| crystal | symmetry | system | measured | method | remark | result |
|---|---|---|---|---|---|---|
| rubidium calcium magnesium antimonide (Rb$_2$CaMgSb$_2$) | P$\bar{4}$m2 | - | - | PBEsol+D3 | doubtful | reciprocal of the direction-averaged inverse hole effective mass 0.826 m₀ |
| NaAs3O4Br2 | Amm2 | - | - | r²SCAN | - | average electron effective mass 0.44 m₀ |
| Hf6VSb2 | P-62m | +3.6% shear strain between [1-100] and [0001] | - | r²SCAN | - | mean nearest-neighbour (NN) spacing 2.802 Å; shortest V–neighbor distance in the first coordination shell 2.598 Å; maximum distance from V to its first-shell neighbors 2.655 Å |
| Zn2AlPN4 | I-4 | - | - | GGA-PBEsol | - | D$_{calc}$ 4.908 g/cm^3; mean nearest-neighbour (NN) spacing 1.780 Å; cell length a 4.429 Å; lattice parameter c 8.443 Å; ⟨d⟩ from the Al site to its 4 NNs 1.875 Å |
| SBr$_3$ | Cm | - | - | PET-OMAD-S+D3(BJ) (machine-learned potential) | - | lowest optical phonon frequency at Γ (imaginary shown as negative) 29.61 cm⁻¹ |
| KRb2Ag3O6 | C2/m | C2/m order with 67% unlike pairs | - | HSE | - | computed bandgap 2.38 eV |
| tin selenide (SnSe) | I4/mmm | - | - | LDA | - | N(E) within ~0.2 eV of E$_F$ 0.198 states/eV per atom; mean Fermi velocity ⟨v$_F$⟩ 4.938 10⁵ m/s |
| LaScO2Se | Cmcm | +3.6% uniaxial strain along [100], other dimensions held | - | GGA-PBEsol | - | strain-induced change in total energy 11.12 meV per atom; σ (uniaxial, tension positive) 5.681 GPa |
| PtCo2PdNi4 | Pmmm | - | - | OFR2 | - | computed bandgap 0.00 eV |
| CsFe2As2 | I4/mmm | - | - | optB88-vdW | doubtful: it includes the strain energy of another functional's geometry | formation energy from the elements -0.33 eV/atom |
| scandium cobalt ruthenium carbide (Sc$_4$CoRu$_3$C$_8$) | I$\bar{4}$2m | at 3 GPa | - | GGA-PBEsol | - | atomic volume 10.9 Å³ per atom |
| scheelite-type ScVO$_4$ | - | - | - | SCAN+rVV10 | doubtful | average electron effective mass 3.48 m₀ |
| Hf2VTe6 | C2/m | - | - | optB88-vdW | - | computed bandgap 0.00 eV |
| CuRh5Al9 | R3 | at 9 GPa | - | MACE-MPA-0 (machine-learned potential) | - | atomic volume 14.8 Å³ per atom |
| Al-Co compound Al$_4$Co | Cmmm | - | - | GGA-PBEsol | - | D$_{calc}$ 3.787 g/cm^3; mean nearest-neighbour (NN) spacing 2.465 Å; cell length a 4.369 Å; b-axis lattice constant 11.12 Å; lattice parameter c 3.011 Å; ⟨d⟩ from the Al site to its 8 NNs 2.669 Å |
| strontium nitride (SrN) | C2/m | - | - | r²SCAN | - | shortest N–neighbor distance in the first coordination shell 1.219 Å; maximum distance from N to its first-shell neighbors 2.637 Å |
| Ni2PtCu4Al3 | P3m1 | at 16 GPa | - | r²SCAN | - | atomic volume 12.6 Å³ per atom |
| CaGeTe2 | Imma | - | - | PET-OMAD-S (machine-learned potential) | - | formation energy from the elements -0.81 eV/atom |
| Co-Ni compound CoNi$_3$ | I4/mmm | - | - | MS-PBEl | doubtful: it includes the strain energy of another functional's geometry | formation energy from the elements -0.01 eV/atom |
| HfTi2SiO8 | Immm | - | - | SevenNet-0+D3(BJ) (machine-learned potential) | - | bulk modulus B 220 GPa |
| SrLaRu2Pb2 | P4mm | - | - | r²SCAN | - | atomic volume 26.6 Å³ per atom |
| hafnium zirconium oxide (HfZr$_3$O$_8$) | I$\bar{4}$2m | +0.75% biaxial strain in the (100) plane | - | PET-OMat-S (machine-learned potential) | - | strain-induced change in total energy 1.451 meV per atom; direction-averaged in-plane stress σ$_{ip}$ (positive for tension) 2.636 GPa |
| gallium selenide (Ga$_2$Se$_3$) | P6$_1$ | +0.5% biaxial strain in the (10-10) plane | unstrained Ga2Se3 (Cc): volume = 24.56 Å³/atom (diffraction) | GGA-PBEsol | - | atomic volume 24.8 Å³ per atom |
| TiMnPdCd | Pmmm | -1.5% biaxial strain in the (010) plane | - | r²SCAN | doubtful | net magnetic moment μ 0.37 μB/atom |
| cobalt silicide (Co$_3$Si) | Fm$\bar{3}$m | - | - | TASK | - | N(E) within ~0.2 eV of E$_F$ 0.777 states/eV per atom; mean Fermi velocity ⟨v$_F$⟩ 3.309 10⁵ m/s; spin polarization ratio near the Fermi energy -64.55 %; largest local spin magnetic moment μ$_{spin}$ 1.914 Bohr magnetons |
| Ag$_3$PS$_4$ | Pmn2$_1$ | -2.4% uniaxial strain along [010] | - | r²SCAN | - | average electron effective mass 0.24 m₀ |
| V$_4$Si$_2$CN | P$\bar{3}$m1 | - | - | r²SCAN | - | elastic constant C$_{33}$ 353.6 GPa; elastic constant C$_{44}$ 185.9 GPa; Poisson's ratio (Hill) 0.280; polycrystalline longitudinal elastic wave velocity v$_l$ 8.336 km s⁻¹; shear sound speed (polycrystalline) 4.609 km s⁻¹; Θ$_D$ (elastic) 685.2 K |
| LaFeO3 | P4/mbm | - | LaFeO3 (Pnma): volume = 12.11 Å³/atom (diffraction) | GGA-PBEsol | doubtful | atomic volume 11.1 Å³ per atom |
| B1 AlN | - | -2% uniaxial strain along [110] | AlN (F-43m): smallest direct gap = 5.93 eV (film, spectroscopic ellipsometry) | SCAN+rVV10 | - | computed smallest direct gap 6.734 eV |
| C$_4$Br$_4$S$_3$ | P$\bar{1}$ | at 1 GPa | - | GLLB-SC | doubtful | reciprocal of the direction-averaged inverse hole effective mass 3.057 m₀ |
| Hf$_4$WSe$_6$Te$_4$ | P3m1 | - | - | LDA | - | computed bandgap 0.00 eV |
| potassium lithium hafnium sulfide (K$_2$Li$_2$HfS$_4$) | C2/m | - | - | r²SCAN | doubtful | average electron effective mass 0.55 m₀ |